Computed values

wolframite-type ScTaO4 (P2/c), Cd substituting for Sc, 1 in 4 by r²SCAN+D3(BJ)-ATM -> calculated largest Eg near the Fermi energy 4.258 eV, calculated occupied-unoccupied gap 0.000 eV
In₃S₆Sc (P2₁/m), neutral S vacancy (VS) (site 1 of 6), 40-atom cell by GGA-PBEsol -> calculated largest Eg near the Fermi energy 0.982 eV, calculated occupied-unoccupied gap 0.982 eV
ordered In₀.₅Al₀.₅Sb (P4̄m2) by HSE06 hybrid DFT -> calculated largest Eg near the Fermi energy 1.139 eV, calculated occupied-unoccupied gap 1.139 eV
Bi2Se2Te, S substituting for Se (3-fold site) in a sheet, 12.5% S by sX-LDA -> calculated largest Eg near the Fermi energy 1.201 eV, calculated occupied-unoccupied gap 1.201 eV
ordered AlP₀.₇₅As₀.₂₅ (Amm2) by HSE06 hybrid DFT -> calculated largest Eg near the Fermi energy 2.069 eV, calculated occupied-unoccupied gap 2.069 eV
Ba₂HgS₃ (Pnma), O-on-S substitution (OS) (site 1 of 3), 1 in 24 by RS-DDH -> calculated largest Eg near the Fermi energy 2.431 eV, calculated occupied-unoccupied gap 2.431 eV
NbVO5 (Pnma) by B3LYP -> calculated largest Eg near the Fermi energy 3.609 eV, calculated occupied-unoccupied gap 3.609 eV
CdHgTe₄Zn₂ (Amm2) by optB86b-vdW -> calculated largest Eg near the Fermi energy 0.256 eV, calculated occupied-unoccupied gap 0.256 eV
AgAl₂LiSe₄ (I4̄), neutral Se vacancy (VSe), 32-atom cell by HSE06 hybrid DFT -> calculated largest Eg near the Fermi energy 3.001 eV, calculated occupied-unoccupied gap 3.001 eV
GeSb₂Te₄ (R3m), Mg-on-Ge substitution (MgGe), 1 in 4 by HSE06 hybrid DFT -> calculated largest Eg near the Fermi energy 0.386 eV, calculated occupied-unoccupied gap 0.386 eV
wurtz-kesterite Li₂Se₄SnZn, Pb-on-Li substitution (PbLi) (site 1 of 2), 1 in 8 by GGA-PBEsol -> calculated largest Eg near the Fermi energy 0.969 eV, calculated occupied-unoccupied gap 0.000 eV; vs measured: undoped Li2Se4SnZn (monoclinic, Pc): band gap = 1.87 eV
PSi, freestanding sheet by HSEsol -> calculated largest Eg near the Fermi energy 2.134 eV, calculated occupied-unoccupied gap 2.134 eV
FrKAu4P2 (I-4m2), neutral Fr vacancy, 32-atom cell by rMGGAC -> calculated largest Eg near the Fermi energy 1.481 eV, calculated occupied-unoccupied gap 0.000 eV
Cd2HgZnTe4 (P-42m), Al substituting for Hg, 1 in 4 by HSE06 hybrid DFT -> calculated largest Eg near the Fermi energy 1.139 eV, calculated occupied-unoccupied gap 0.000 eV
delafossite CuGaO₂ (R3̄m), Mo-on-Ga substitution (MoGa), 14.3% Mo by HSE06 hybrid DFT -> calculated largest Eg near the Fermi energy 1.894 eV, calculated occupied-unoccupied gap 1.894 eV, net spin magnetisation per cell 3 μB; vs measured: undoped CuGaO2 (R-3m): band gap = 2.55 eV (powder, optical absorption)
Pt₂S₃Se₃Ti (Cm) by rSCAN -> calculated largest Eg near the Fermi energy 0.652 eV, calculated occupied-unoccupied gap 0.652 eV
ordered Ga₀.₅Al₀.₅Sb (C222), neutral Sb vacancy (VSb) (site 1 of 2), 24-atom cell by DD-r²SCANH -> calculated largest Eg near the Fermi energy 0.216 eV, calculated occupied-unoccupied gap 0.000 eV, net spin magnetisation per cell 1 μB, largest local magnetic moment (spin contribution) 0.125 μB
Al₂AsGaSb₂ (Cm), neutral Al vacancy (VAl) (next to 1 As and 3 Sb), 36-atom cell by HSE06 hybrid DFT -> calculated largest Eg near the Fermi energy 0.925 eV, calculated occupied-unoccupied gap 0.000 eV
Al2Te2ClBr (Cm), neutral Al vacancy (next to 1 Br), 36-atom cell by rVV10 -> calculated largest Eg near the Fermi energy 1.086 eV, calculated occupied-unoccupied gap 0.000 eV
HgMgTe₆Zn₄ (P3m1), Be-on-Mg substitution (BeMg), 1 in 4 by LC-ωPBE -> calculated largest Eg near the Fermi energy 6.063 eV, calculated occupied-unoccupied gap 6.063 eV
Y2PbTe4 (P-1), neutral Te vacancy (5-fold site), 35-atom cell by MN12-SX -> calculated largest Eg near the Fermi energy 0.957 eV
SrHOI (C2/m), La substituting for Sr, 1 in 8 by HSE06 hybrid DFT -> calculated largest Eg near the Fermi energy 4.433 eV, calculated occupied-unoccupied gap 0.354 eV, net spin magnetisation per cell 1 μB, largest local magnetic moment (spin contribution) 0.274 μB
InN (F-43m) by HSE03 -> calculated largest Eg near the Fermi energy 0.342 eV, calculated occupied-unoccupied gap 0.342 eV; vs measured: band gap = 0.61 eV (zincblende, direct)
CaCl₆Li₂Mg (R3), Zn-on-Ca substitution (ZnCa), 1 in 4 by GGA-PBEsol -> calculated largest Eg near the Fermi energy 4.514 eV, calculated occupied-unoccupied gap 4.514 eV
cubic GeMg₂, Hf-on-Mg substitution (HfMg), 1 in 16 by HSE06 hybrid DFT (remark: doubtful: the moment doesn't fit the electron count, so bands are partly filled on this k-mesh) -> calculated largest Eg near the Fermi energy 0.662 eV, calculated occupied-unoccupied gap 0.000 eV, net spin magnetisation per cell 0.750 μB, largest local magnetic moment (spin contribution) 0.302 μB; vs measured: undoped GeMg2 (Fm-3m): band gap = 0.54 eV (polycrystal)
InAl7P6As2 (Cm) by GGA-PBEsol -> calculated largest Eg near the Fermi energy 1.296 eV, calculated occupied-unoccupied gap 1.296 eV
hexagonal GaO₃Y (P6₃cm), P-on-O substitution (PO) (site 3 of 4), 1 in 18 by HSE06 hybrid DFT -> calculated largest Eg near the Fermi energy 1.529 eV, calculated occupied-unoccupied gap 1.529 eV, net spin magnetisation per cell 1 μB, largest local magnetic moment (spin contribution) 0.302 μB
Sc2AlN3 (Pmmn) by GGA-PBEsol -> calculated largest Eg near the Fermi energy 0.365 eV, calculated occupied-unoccupied gap 0.365 eV
Cs₂F₆KRh (Fm3̄m) by DD-PBE0 -> calculated largest Eg near the Fermi energy 7.711 eV, calculated occupied-unoccupied gap 7.711 eV
chalcopyrite GeP₂Zn (I4̄2d) by HSE06 hybrid DFT -> calculated largest Eg near the Fermi energy 1.925 eV, calculated occupied-unoccupied gap 1.925 eV; vs measured: band gap = 2.2 eV (chalcopyrite, 0 K, direct)
CuN₂P (I4̄2d), Te-on-P substitution (TeP), 1 in 8 by LC-ωPBE (remark: doubtful) -> calculated largest Eg near the Fermi energy 6.033 eV
LiMnO₄ (Cmcm) by HISS -> calculated largest Eg near the Fermi energy 3.101 eV, calculated occupied-unoccupied gap 3.101 eV